First-principles data

When CaPbS2 (space group R-3m) is calculated with GGA-PBEsol, the a is 4.073 Å and the c is 20.24 Å.
When B2 TiRu(110) (slab thickness = 12.9 Å) is calculated with PET-OMat-S (machine-learned potential), the surface energy γ is 2.52 J/m^2.
We ran GGA-PBEsol on P at the Si position (site 5 of 5) in trigonal Ge7Si5 (space group P3m1, no. 156) (5% P doping) (remark: doubtful: the moment doesn't fit the electron count, so bands are partly filled on this k-mesh) and found that its total magnetization of the cell is 0.604 μ_B and its largest local magnetic moment (spin contribution) is 0.032 μ_B.
We ran GGA-PBEsol on tetragonal IrCoAl2(110) (space group P4/mmm, no. 123) (slab thickness = 4.1 Å) and found that its avg. NN distance r_NN is 2.460 Å, its film thickness (nucleus to nucleus) is 2.359 Å and its shortest nearest-neighbor distance is 2.441 Å.
When CaF2-type CoSi2(111) (slab thickness = 6.1 Å) is calculated with DFT-LDA (remark: doubtful: it includes the strain energy of another functional's geometry), the surface energy γ is 1.72 J/m^2.
We ran PBE+D3(BJ) on a two-dimensional crystal of rhombohedral ordered In0.5Ga0.5S0.5Se0.5 (space group R3m, no. 160) (4-layer) (remark: doubtful) and found that its conduction band minimum below the vacuum level is 5.73 eV.
We ran optB86b-vdW on cubic perovskite BaSnO3 and found that its volume is 14.3 Å³ per atom. When BaSnO3 (Pm-3m) is measured, the volume is 13.87 Å³/atom (diffraction).
We ran GGA-PBE on cubic HfCoSi (space group F-43m, no. 216) and found that its Debye temperature from elastic wave velocities is 309.7 K.
We ran revPBE+D3(BJ) on tetragonal ordered In0.5Al0.5Sb(110) (space group I-42d, no. 122) (slab thickness = 6.7 Å) and found that its calculated lowest direct band-gap energy E_dir is 0.428 eV.
When monoclinic ordered Hf0.75Zr0.25SnS4 (space group P2/m, no. 10) is calculated with r²SCAN, the volume is 23.6 Å³ per atom.
When FeCoNi2 (space group Pmmm) is calculated with GGA-PBEsol, the net magnetization is 1.39 μB/atom.
We ran AM05 on the (101) surface of rutile TiO2 (space group P42/mnm) (5.0 Å film) and found that its conduction band minimum below the vacuum level is 4.26 eV. Experimentally, TiO2 (rutile, P42/mnm) has an electron affinity of 3.9 eV (approximate).